First-principles data

TaWC [P3m1], neutral Ta vacancy, 27-atom cell, chemical potentials of the pure elements by DFT-PBE (remark: doubtful: it includes the strain energy of another functional's geometry) -> defect formation enthalpy ΔH_f 4.1 eV
MgCNi3 [R-3m], substitutional B impurity at the C site, 1 of 7 replaced by DFT-PBE -> a-axis length 5.409 Å, c lattice constant 6.632 Å, average bond length at the dopant site (6 nearest neighbors) 1.957 Å, ΔV/V (per-atom volumes) 0.601 %
NiCuSe2S2 [P2/m], (110) surface, 11.6 Å film by DFT-PBEsol -> mean nearest-neighbour (NN) spacing 2.270 Å, distance between the top and bottom atomic planes of the slab 10.09 Å, closest atom–atom distance 2.121 Å
Sb4S4BrI3 [Pm], Cl substituting for S (site 3 of 4), 1 in 8 by PBE+D3(BJ) -> a-axis length 8.377 Å, unit-cell parameter b 4.045 Å, c lattice constant 10.04 Å, average bond length at the dopant site (3 nearest neighbors) 2.855 Å, ΔV/V (per-atom volumes) 0.561 %
zinc-blende CdSe by PET-MAD-S 1.6 (machine-learned potential) -> volume per atom 29 A^3/atom [experimental value: CdSe (P63mc): volume 28.05 Å³/atom (diffraction)]
Ta2Si (100) surface [I4/mcm], thickness t = 9.2 Å by PW91 (remark: doubtful: it includes the strain energy of another functional's geometry) -> surface energy per unit area 3.1 J m⁻²
TiNb2N3 [Cmcm], (010) surface, 15.3 Å film by PET-OMAD-S (machine-learned potential) -> surface energy per unit area 2.0 J m⁻²
K4CdAsP [R3m] by r2SCAN+D3(BJ)-ATM -> hole effective mass m_h* harmonically averaged over directions 2.179 m₀
GeSb2SeTe3 [R3m] by DFT-r2SCAN (remark: doubtful: it includes the strain energy of another functional's geometry) -> formation energy from the elements -0.1 eV atom⁻¹
CrF3 [R-3c] by BLYP -> maximum spin magnetic moment on a single atom 2.734 μB [experimental value: ordered moment 3 μB (for Cr, 4.2 K)]
GaAlNAs [P3m1] by DFT (LDA) (remark: doubtful: it includes the strain energy of another functional's geometry) -> formation energy from the elements -0.4 eV atom⁻¹
Sn2SiGe3 [P3m1], Ga substituting for Sn (next to 4 Ge), 1 in 8 by PET-OMat-S (machine-learned potential) -> ΔE_sub -0.2 eV
GeSiC2 (11-20) surface [R3m], hydrogen-terminated film, 7.9 Å thick by HSE06@PBE -> VBM depth below vacuum 5.4 eV
In3Al2P5 (11-20) surface [R3m], thickness t = 8.2 Å by AM05 -> calculated electronic band gap 1.5 eV [experimental value: In3Al2P5 (alloy, P63mc): band gap 2.23 eV (nanostructure, 300 K, photoluminescence)]
TaSiAs [P4/nmm] by DFT (LDA) -> DOS within ~0.4 eV of E_F 0.247 states/eV per atom
WMoIn2As2 [C2/m] by DFT-PBEsol -> volume per atom 18 A^3/atom
tetragonal SrC2 [I4/mmm], neutral C vacancy, 24-atom cell, C-rich by SevenNet-l3i5+D3(BJ) (machine-learned potential) -> defect formation enthalpy ΔH_f 3.0 eV
L12 Ni3Fe by PET-OMat-S (machine-learned potential) -> polycrystalline longitudinal sound velocity 5.739 km s⁻¹, transverse acoustic velocity v_T in polycrystalline form 3.298 km s⁻¹, Debye temperature from elastic constants 490.3 K [experimental value: Ni3Fe (phase not stated): Debye temperature 400 K (calorimetric, approximate value, specific heat)]
cubic perovskite LaAlO3 by DFT-PBE -> volume per atom 11 A^3/atom [experimental value: volume 11.08 Å³/atom (diffraction)]
WN [P3m1], +1.2% biaxial strain in the (0001) plane by DFT-PBE -> a-axis length 2.906 Å, c lattice constant 2.876 Å
α-AgF2, sheet, 2-layer slab by r2SCAN+rVV10 -> DOS within ~0.2 eV of E_F 0.609 states/eV per atom
SnPbO2 [P4mm] by DFT (LDA) -> volume per atom 18 A^3/atom
MgO2 (11-20) surface [R-3m], thickness t = 7.9 Å by HSE06@PBE -> calculated electronic band gap 4.2 eV [experimental value: MgO2 (Pa-3): optical gap 4.41 eV (nanostructure, UV-Vis absorption)]
HgSnN2 [R3m], (11-20) surface, 7.1 Å film by DFT-PBEsol -> surface energy per unit area 0.8 J m⁻²